Calculated properties

| Crystal | Space group | System | Method | Result | experiment |
|---|---|---|---|---|---|
| MgCd2Zn3O6 | Cm | neutral O interstitial, 36-atom cell | HSE03 | calculated largest eigenvalue gap in the neighborhood of the Fermi level 2.024 eV; calculated highest occupied to lowest unoccupied eigenvalue gap 2.024 eV | - |
| HfZrO4 | P-4m2 | neutral Hf vacancy, 24-atom cell | DFT-PBE | calculated largest eigenvalue gap in the neighborhood of the Fermi level 3.089 eV; calculated highest occupied to lowest unoccupied eigenvalue gap 0.141 eV | - |
| ZrSn3Se8 | P-3m1, No. 164 | Se-site I (ISe) (next to 3 Sn), with 12.5% iodine | revTPSS | calculated largest eigenvalue gap in the neighborhood of the Fermi level 0.431 eV; calculated highest occupied to lowest unoccupied eigenvalue gap 0.000 eV | - |
| Al3InGa2N6 | P1, No. 1 | Al-site Fe (FeAl) (site 2 of 3), 1 in every 9 substituted | HSEsol | calculated largest eigenvalue gap in the neighborhood of the Fermi level 3.146 eV; calculated highest occupied to lowest unoccupied eigenvalue gap 3.146 eV; M_tot per cell 5 Bohr magnetons; largest on-site spin moment 3.764 Bohr magnetons | - |
| Ag3SBr | R3, No. 146 | S-site Te (TeS), 1 in every 7 substituted | LAK | calculated largest eigenvalue gap in the neighborhood of the Fermi level 1.176 eV; calculated highest occupied to lowest unoccupied eigenvalue gap 1.176 eV | Ag3SBr (cubic anti-perovskite, Pm-3m): band gap = 0.97 eV (film, photothermal deflection spectroscopy) |
| ordered Mg0.75Zn0.25O | R-3m, No. 166 | Zn-site Al (AlZn), with 25% aluminum | DFT (LDA) | calculated largest eigenvalue gap in the neighborhood of the Fermi level 1.146 eV; calculated highest occupied to lowest unoccupied eigenvalue gap 0.000 eV | - |
| HgSe | P3221, No. 154 | Hg-site Zn (ZnHg), 1 in every 12 substituted | DFT-PBE | calculated largest eigenvalue gap in the neighborhood of the Fermi level 0.925 eV; calculated highest occupied to lowest unoccupied eigenvalue gap 0.925 eV | undoped HgSe (F-43m): band gap = 0.0 eV (zero-gap material) |
| ordered Ge1.5Si1.5N4 | P-6, No. 174 | neutral N vacancy (VN) (next to 3 Ge), 28 atoms/cell | r2SCAN0 | calculated largest eigenvalue gap in the neighborhood of the Fermi level 2.324 eV; calculated highest occupied to lowest unoccupied eigenvalue gap 0.000 eV; M_tot per cell 1 Bohr magnetons; largest on-site spin moment 0.145 Bohr magnetons | - |